Ca3CuRhO6 (C2/c): calculated and measured properties

Volume. Calculations give 12.09 Å³/atom with r²SCAN. Experiment gives 12.17 Å³/atom (diffraction).